formula & space group & system & functional & remark & result & expt. \\
\hline
MnHgTe2 & P-4m2 & +1.5% equibiaxial strain in (001) & MACE-MPA-0 (machine-learned potential) & - & mean atomic volume 35.1 Å^3/atom & - \\
Sb2Br2ClI3 & - & two-dimensional (2D) nanosheet & PBEsol+D3 & doubtful & electron affinity 3.80 eV & - \\
As & - & two-dimensional (2D) nanosheet, uniaxial ΔL/L_0 = +1% along the in-plane direction orthogonal to a shortest lattice vector & HSE06 & - & theoretical electronic band gap 0.77 eV & - \\
H12CuGeN2O6 & P-1 & on the lattice of H12CuSnN2O6 & vdW-DF-C09 & - & highest spin moment of any atom 0.557 μ_B & - \\
WZrS4 & P2/m & - & rev-vdW-DF2 & - & mean atomic volume 19.5 Å^3/atom & - \\
ThRb2F6 & P-62m & - & PBEsol & - & mean atomic volume 17.1 Å^3/atom & volume = 17.29 Å³/atom (diffraction) \\
IrCo6 & P-3m1 & - & LDA & - & magnetic moment 1.29 Bohr magnetons per atom & - \\
SnPbNF & - & two-dimensional (2D) nanosheet, +2.4% equibiaxial in-plane strain & PBEsol & - & mean nearest-neighbour distance 2.302 Å; vertical distance between the top and bottom atoms 2.446 Å; shortest Pb–X distance (X in the first shell) 2.396 Å; largest Pb–ligand distance in the first coordination shell 2.417 Å & - \\
Hf2BaO5 & C2/m & +2.25% [010] uniaxial strain & PBEsol & - & mean strain normal to the load axis -0.728 % & - \\
TaSiC2 & R3m & -0.8% [1-100] uniaxial strain & rVV10 & - & electronic DOS in a window of about ±0.2 eV centered on the Fermi energy 0.389 states/eV per atom; Fermi-surface average of v_F 3.635 10⁵ m/s & - \\
TiPtSi2 & P4/mmm & - & MACE-MPA-0 (machine-learned potential) & without LO-TO splitting & ω_max(Γ) 231 cm^-1 & - \\
SnZn2SiO6 & R3 & +0.8% equibiaxial strain in (0001) & rigid-ion Morse (force field) & - & mean atomic volume 10.2 Å^3/atom & - \\
MoSiAs & P4/nmm & - & PBE & - & B_0 159 GPa & - \\
ZrMnO3 & R3c & - & LDA & - & mean atomic volume 11.5 Å^3/atom & - \\
TaTe4 & P4/mcc & - & PET-OMAD-S (machine-learned potential) & without LO-TO splitting & ω_max(Γ) 182 cm^-1 & - \\
Li2O & Pn-3m & - & GW (G0W0 from PBEsol) & - & theoretical electronic band gap 4.54 eV & Li2O (Fm-3m): band gap = 8.0 eV \\
MnBaSb2 & I4/mmm & +1% equibiaxial strain in (001) & PBE & - & strain component in the direction normal to (001) -0.860 % & - \\
α-NiS & - & +0.75% [1-100] uniaxial strain & PBE & - & electronic DOS in a window of about ±0.2 eV centered on the Fermi energy 0.664 states/eV per atom; Fermi-surface average of v_F 3.314 10⁵ m/s; E_strain 0.111 meV per atom; uniaxial stress (tension positive) 0.477 GPa & - \\
Nd2Ni17C3 & R-3m & - & PBE & - & enthalpy of formation -0.08 eV/atom & - \\
AlGaSb2 & R3m & +0.5% equibiaxial strain in (0001) & PET-MAD-S 1.6 (machine-learned potential) & without LO-TO splitting & ω_max(Γ) 317 cm^-1 & - \\
Zn2GeHfO6 & R3 & - & AM05 & - & mean atomic volume 10.7 Å^3/atom & - \\
spinel In2CdSe4 & - & +1.6% [111] uniaxial strain & PET-OMat-S (machine-learned potential) & - & mean atomic volume 27.9 Å^3/atom & - \\
C14 Laves phase Fe2Nb & - & -1.5% equibiaxial strain in (0001) & LDA & doubtful & electronic DOS in a window of about ±0.4 eV centered on the Fermi energy 1.307 states/eV per atom; near-E_F spin polarization 2.82 %; highest spin moment of any atom 0.586 μ_B & - \\
Sc2SeTe2 & - & two-dimensional (2D) nanosheet, uniaxial ΔL/L_0 = -2.4% along the in-plane direction orthogonal to a shortest lattice vector & HSE06 & doubtful & IP 5.53 eV & - \\
Fe2CuAuAs2 & P-4m2 & - & PET-OMat-S (machine-learned potential) & without LO-TO splitting & ω_max(Γ) 253 cm^-1 & - \\
GaAl5N6 & P-6m2 & - & PET-OMat-S (machine-learned potential) & - & B_0 187 GPa & - \\
GaS & P-6m2 & - & PBEsol & - & theoretical minimum vertical band gap 1.644 eV & GaS (P63/mmc): smallest direct gap = 2.83 eV (single crystal, 298 K, peak position, possibly excitonic, reflection peak) \\
Mg3Eu4Ga2Sn3 & P63/mmc & - & PBE+U & - & cell length a 6.272 Å; c 19.74 Å & - \\
AgCu5Al2 & R-3m & - & PET-OMAD-S (machine-learned potential) & - & elastic stiffness constant C44 30.45 GPa; Poisson's ratio (Voigt–Reuss–Hill average) 0.400; longitudinal wave velocity of the polycrystalline aggregate 4.642 km/s; transverse elastic wave velocity in the polycrystal 1.894 km/s; θ_D from elastic constants 273.4 K & - \\
Mo3TaS8 & - & two-dimensional (2D) nanosheet, at the lattice parameters of TaMo3Se8 & PBEsol+SOC & - & E_vac − E_F 5.91 eV & - \\
W2S3Te & Imm2 & +0.5% uniaxial strain along [100] & rev-vdW-DF2 & doubtful: the gap is so narrow that the bands may be inverted & hole effective mass (harmonic mean over directions) 1.652 m₀ & - \\
LiAlH4 & I41/a & +1% uniaxial strain along [001] & PBEsol & - & mean strain normal to the load axis -0.133 % & - \\